We ran PBE+D3(BJ) on VZr3SSe7 (P3m1) and found that its net spin moment is 0.09 μB per atom. When NiCo2S4 (Fd-3m) (-2.4% biaxial strain in the (110) plane) is calculated with PET-OMat-S (machine-learned potential), the E_strain is 11.66 meV per atom and the average in-plane stress (tensile positive) is -5.693 GPa. When calcium digermanide (Cmmm, No. 65) is calculated with GGA-PBEsol, the average volume per atom is 22.9 A^3/atom. When EuPtAlZn2 (Imm2, No. 44) is calculated with GGA-PBEsol, the formation energy is -0.60 eV per atom. When Ag2Co7Sn2Bi (P3m1, No. 156) is calculated with SevenNet-0 (machine-learned potential), the average volume per atom is 14.6 A^3/atom. In experiments on unstrained Ti6BSi2 (P-62m), the volume is 14.86 Å³/atom (diffraction). We ran PET-OMAD-S (machine-learned potential) on Ti6BSi2 (P-62m, No. 189) ((0001) biaxial strain, ε = +2%) and found that its average volume per atom is 14.6 A^3/atom. When a two-dimensional crystal of CdZnBr4 is calculated with GGA-PBE, the lattice constant a is 3.920 Å, the lattice parameter b is 6.831 Å, the average nearest-neighbor distance is 2.687 Å and the height difference Δz between the highest and lowest atoms is 3.091 Å. When NiAs-type SnCu (at a pressure of 3 GPa) is calculated with DFT-LDA, the density of states within about 0.2 eV of the Fermi energy is 0.321 states/eV per atom and the mean Fermi speed is 11.68 10⁵ m/s. We ran PW91 on InSn (Pm-3m, No. 221) and found that its average volume per atom is 27.8 A^3/atom. When Y2Al3B3N8 (Pm, No. 6) (at the lattice parameters of In2Al3B3N8) is calculated with r²SCAN, the average nearest-neighbor distance is 1.716 Å and the mean distance between the yttrium site and the 4 closest atoms is 2.149 Å. Experimentally, unstrained Si3N4 (P31c) has a volume of 10.49 Å³/atom (diffraction). We ran GFN1-xTB (tight binding) on α-trisilicon tetranitride (P31c, No. 159) ((11-20) biaxial strain, ε = +3%) and found that its average volume per atom is 11.9 A^3/atom. We ran SevenNet-l3i5 (machine-learned potential) on VMoN2 (P3m1, No. 156) and found that its B_0 is 305 GPa. We ran PET-MAD-S 1.6 (machine-learned potential) on W3MoO12 (Pmm2, No. 25) ((001) biaxial strain, ε = +0.8%) and found that its E_strain is 2.065 meV per atom and its average in-plane stress (tensile positive) is 2.976 GPa. We ran GGA-PBEsol on Ge3Si3N8 (P-6) (+1% uniaxial strain along [0001]) and found that its E_strain is 1.488 meV per atom and its uniaxial stress σ (positive in tension) is 4.163 GPa. We ran GW (G0W0 from PBE) on tetragonal perovskite lead titanium oxide and found that its calculated band gap is 3.29 eV. When Mn3WP2As2 (Pm, No. 6) ((001) biaxial strain, ε = +2.4%) is calculated with r²SCAN, the net spin moment is 0.90 μB per atom. When a two-dimensional crystal of LiCuBr2 (uniaxially strained in-plane by +1%, normal to a shortest lattice vector, remaining dimensions unchanged) is calculated with HSE06+D3(BJ) (remark: doubtful: the reference from which the result counts may be unsound), the CBM depth below vacuum is 2.71 eV. We ran rSCAN on Hf3Si3N8 (R-3m, No. 166) (remark: doubtful: the gap is so narrow that the bands may be crossed or inverted) and found that its calculated E_g (direct) is 0.228 eV. We ran PET-MAD-S 1.6 (machine-learned potential) on Hf4CN2 (I-4m2) (-2.4% biaxial strain in the (100) plane) and found that its average volume per atom is 13.0 A^3/atom. We ran GGA-PBEsol on hafnium zirconate (P-4m2, No. 115) (at a pressure of 3 GPa) and found that its calculated band gap is 4.25 eV. When HfO2 (Pbca) is measured, a = 5.06, b = 10.017, c = 5.228 Å (diffraction, on the paper's own axes). When HfO2 (phase not stated) is measured, the density is 10.2 g/cm³. When orthorhombic-I HfO2 (Pbca) is calculated with GGA-PBEsol, the lattice constant a is 5.135 Å, the lattice parameter b is 5.248 Å, the unit-cell edge length c is 10.07 Å, the ρ is 10.31 g/cm³, the average nearest-neighbor distance is 2.082 Å and the shortest Hf nearest-neighbor distance is 2.041 Å. We ran PET-OMat-S (machine-learned potential) on AlB2-type HfB2 (P6/mmm) (+3% uniaxial strain along [0001]) and found that its lowest zone-centre optic mode frequency (negative when imaginary) is 416.4 cm-1. We ran GGA-PBEsol on CdZnS2 (P-4m2, No. 115) and found that its static dielectric constant is 9.6. When BaMnSn2 (I4/mmm) is calculated with RPBE, the calculated band gap is 0.00 eV.